DFT-PBEsol run on InScYN3 in P3m1, #156 finished: shear modulus (VRH average) = 106.0 GPa, E_VRH = 267.1 GPa, elastic modulus C11 = 355.3 GPa, elastic modulus C12 = 112.7 GPa, elastic modulus C13 = 97.69 GPa
PET-OMAD-S (machine-learned potential) run on TiTa2C3 in Immm, #71 finished: shear modulus (VRH average) = 165.4 GPa, E_VRH = 414.7 GPa, Poisson's ratio (Voigt–Reuss–Hill average) = 0.253, isotropic aggregate VP = 6.560 km s⁻¹, shear sound speed (polycrystalline) = 3.771 km s⁻¹, elastic Debye temperature θD = 567.5 K
PET-OMat-S (machine-learned potential) run on Au3CsTe2 in P-3m1, #164 finished: shear modulus (VRH average) = 2.03 GPa, E_VRH = 5.43 GPa, elastic modulus C11 = 9.30 GPa, elastic modulus C12 = 5.47 GPa, elastic modulus C13 = 4.39 GPa, elastic modulus C33 = 5.60 GPa
PET-OMAD-S (machine-learned potential) run on Cd2CaP2 in P-3m1, #164 finished: shear modulus (VRH average) = 34.78 GPa, E_VRH = 87.78 GPa, elastic modulus C11 = 123.1 GPa, elastic modulus C12 = 45.75 GPa, elastic modulus C13 = 34.06 GPa, elastic modulus C33 = 89.08 GPa
MACE-MPA-0 (machine-learned potential) run on Ru2GeTi in P4/mmm, #123 finished: shear modulus (VRH average) = 108.4 GPa, E_VRH = 283.9 GPa, elastic modulus C11 = 399.0 GPa, elastic modulus C12 = 173.4 GPa, elastic modulus C13 = 160.0 GPa, elastic modulus C33 = 449.9 GPa
PET-OMAD-S (machine-learned potential) run on wurtzite CdS, at 1.5 GPa finished: shear modulus (VRH average) = 15.21 GPa, E_VRH = 42.42 GPa, elastic modulus C11 = 87.92 GPa, elastic modulus C12 = 60.14 GPa, elastic modulus C13 = 51.14 GPa, elastic modulus C33 = 99.98 GPa [experimental value: CdS (P63mc) at ambient pressure: C11 = 85.6 GPa, C13 = 51 GPa; CdS (hexagonal (6mm), P63mc) at ambient pressure: C33 = 93.9 GPa (single crystal); CdS (hexagonal, P63mc) at ambient pressure: shear modulus = 15 GPa (293 K, polycrystal average from single-crystal data), Young's modulus = 42 GPa (polycrystal, 293 K), C12 = 58.1 GPa (single crystal, constant electric field)]
PET-OMat-S (machine-learned potential) run on GaInBP3 in Imm2, #44 finished: shear modulus (VRH average) = 49.13 GPa, E_VRH = 124.2 GPa, Poisson's ratio (Voigt–Reuss–Hill average) = 0.264, empirically estimated Vickers hardness = 7.419 GPa, isotropic aggregate VP = 6.043 km s⁻¹, shear sound speed (polycrystalline) = 3.422 km s⁻¹
DFT-PBEsol run on CdHgS2 in R3m finished: shear modulus (VRH average) = 16.37 GPa, E_VRH = 45.06 GPa, elastic modulus C11 = 89.17 GPa, elastic modulus C12 = 50.23 GPa, elastic modulus C13 = 43.89 GPa, elastic modulus C33 = 92.86 GPa
DFT-PBEsol run on SrP in P-62m, #189 finished: shear modulus (VRH average) = 28.28 GPa, E_VRH = 71.10 GPa, elastic modulus C11 = 84.45 GPa, elastic modulus C12 = 34.65 GPa, elastic modulus C13 = 29.70 GPa
PET-OMat-S (machine-learned potential) run on Ta2HfC3 in P-3m1, #164 finished: shear modulus (VRH average) = 189.4 GPa, E_VRH = 464.1 GPa, elastic modulus C11 = 520.1 GPa, elastic modulus C12 = 145.2 GPa, elastic modulus C13 = 176.5 GPa, elastic modulus C33 = 493.3 GPa
DFT-PBEsol run on 2H-AgCoO2 in P63/mmc finished: shear modulus (VRH average) = 57.58 GPa, E_VRH = 156.8 GPa, elastic modulus C11 = 308.9 GPa, elastic modulus C12 = 109.6 GPa, elastic modulus C13 = 120.6 GPa, elastic modulus C33 = 385.5 GPa
DFT-PBEsol run on gamma-CuBr, at 1 GPa finished: shear modulus (VRH average) = 12.16 GPa, E_VRH = 34.17 GPa, elastic modulus C11 = 68.96 GPa, elastic modulus C12 = 55.80 GPa, elastic modulus C44 = 18.31 GPa [experimental value: CuBr (F-43m) at ambient pressure: C11 = 43.5 GPa, C12 = 34.9 GPa, C44 = 14.7 GPa]